First-principles data

ordered In0.5Ga1.5O3 (Cm) by GGA-PBEsol → volume 11.7 Å3/atom
ScCdInO4 (R3m), at 2.5 GPa by SevenNet-0 (machine-learned potential) → volume 14.0 Å3/atom
TaNb2VO10 (Pm), at 6 GPa by PBE+U → calculated direct band gap 1.603 eV
NaLiTiCoO4 (Cm), +1.5% shear strain between [001] and [010] by GGA-PBE → mean nearest-neighbour (NN) spacing 2.008 Å, d_min(Na–first shell) 2.295 Å, maximum first-shell Na–neighbour separation r_max 2.407 Å
LaBiSc2O6 (R32), on the lattice of LaBiAl2O6 by GGA-PBEsol → calculated band gap 2.18 eV
TiGe (P6_3/mmc) by r²SCAN (remark: doubtful) → average electron speed at the Fermi level 3.091 10⁵ m/s
BaSr2MgSn2O8 (P-3m1) by PW91 → calculated band gap 2.21 eV
Fe5Co4Pd (P4/mmm), +1% biaxial strain in the (001) plane by GGA-PBE → volume 12.0 Å3/atom
HgZnSe2 (P3m1) by DFT-LDA → enthalpy of formation -0.41 eV atom⁻¹
CaYPS (P4/mmm), -2.4% biaxial strain in the (100) plane by GGA-PBEsol → lattice parameter c 5.506 Å, ρ_calc 3.718 g/cm3, mean nearest-neighbour (NN) spacing 2.753 Å, d_min(Y–first shell) 2.753 Å, maximum first-shell Y–neighbour separation r_max 2.792 Å, out-of-plane strain normal to (100) 1.577 %
ordered Hg0.5Zn0.5Se0.5Te0.25S0.25 (P3m1) by r²SCANh (remark: doubtful: the k-mesh, or the interpolation on it, may be too coarse) → calculated direct band gap 0.237 eV
Mn2VSbTe5, two-dimensional (2D) nanosheet, +2% biaxial strain in its plane by GGA-PBEsol (remark: doubtful) → work function φ 4.94 eV
AgTaP2 (R-3m) by GGA-PBEsol → ρ_calc 8.817 g/cm3, mean nearest-neighbour (NN) spacing 2.584 Å, lattice parameter a 3.141 Å, lattice parameter c 23.19 Å, mean P-site bond distance (CN = 3) 2.515 Å
LiNaCl2 (R-3m), at 9 GPa by revPBE+D3 → volume 16.3 Å3/atom
Co2NiSi6 (I4/mmm) by PET-OMat-S (machine-learned potential) → enthalpy of formation -0.44 eV atom⁻¹
Cd2Cl3Br (P3m1) by PBE+D3(BJ) → electron effective mass 0.35 m0
HfZrRu3N5 (Imm2) by PET-OMat-S (machine-learned potential) → lowest Γ-point phonon frequency excluding acoustic modes (imaginary reported as negative) -99.73 cm^-1
ordered InAl0.5Ga0.5O3 (R3), -2% biaxial strain in the (0001) plane by revPBE → volume 11.0 Å3/atom
potassium iodate (P1) by r²SCAN (remark: doubtful) → calculated band gap 3.28 eV; vs experimental value: optical gap 4.02 eV (single crystal, 298 K, optical absorption edge)
ScGe2SbS5, two-dimensional (2D) nanosheet by HSE → calculated band gap 1.18 eV
Lu2FeAlO6 (I4/m) by SevenNet-0 (machine-learned potential) (remark: not the ground state; without LO-TO splitting) → highest-frequency Γ mode without LO–TO splitting 788 cm^-1
ordered ScIn0.5Al0.5O3 (P-6m2), on the lattice of Sc2GaAlO6 by r²SCAN → calculated band gap 3.49 eV
wurtzite mercury sulfide, started as wurtzite by HSE → calculated direct band gap 0.450 eV; vs experimental value: HgS (P3221): band gap 2.0 eV
MgPdO2 (R-3m) by MACE-MPA-0 (machine-learned potential) → stiffness matrix element C11 112.4 GPa, stiffness matrix element C12 185.0 GPa, stiffness matrix element C13 114.8 GPa, stiffness matrix element C33 223.2 GPa, stiffness matrix element C44 -940.0 GPa
PbBi (P4/mmm), -3% biaxial strain in the (110) plane by GGA-PBEsol → volume 30.3 Å3/atom
epsilon-tantalum nitride (P-62m), -1% biaxial strain in the (0001) plane by SevenNet-0 (machine-learned potential) → strain energy 2.941 meV/atom, half-trace of the in-plane stress tensor (compression negative) -4.036 GPa
MgHfZr2 (Pmm2), at 8 GPa by DFT-LDA → near-Fermi-level density of states (DOS, window half-width ≈ 0.2 eV) 1.039 states/eV per atom
rocksalt titanium carbide (Fm-3m), +3% biaxial strain in the (111) plane by GGA-PBEsol → lattice parameter a 4.355 Å, ρ_calc 4.822 g/cm3, mean nearest-neighbour (NN) spacing 2.178 Å, d_min(Ti–first shell) 2.178 Å, maximum first-shell Ti–neighbour separation r_max 2.178 Å, out-of-plane strain normal to (111) -1.849 %; vs experimental value: unstrained TiC (NaCl type, Fm-3m): a = 4.319 Å; unstrained TiC (fcc, Fm-3m): density 4.93 g/cm³
WMoN (Imma), +4.5% shear strain between [100] and [001] by DFT-LDA → near-Fermi-level density of states (DOS, window half-width ≈ 0.2 eV) 0.509 states/eV per atom
TiVO4 (Cmmm) by GGA-PBE → magnetization M 0.17 μB/atom
ordered Mg0.5Cd0.5Te (P3m1) by PET-OMAD-S (machine-learned potential) → shear modulus (VRH average) 12.00 GPa, VRH-averaged elastic modulus E 32.52 GPa, stiffness matrix element C11 54.51 GPa, stiffness matrix element C12 31.82 GPa, stiffness matrix element C13 25.41 GPa, stiffness matrix element C33 61.71 GPa
SrSiCS, two-dimensional (2D) nanosheet by GGA-PBEsol → mean nearest-neighbour (NN) spacing 2.061 Å, thickness between the outermost atoms 4.021 Å, lattice parameter a 3.673 Å, mean Sr-site bond distance (CN = 3) 2.411 Å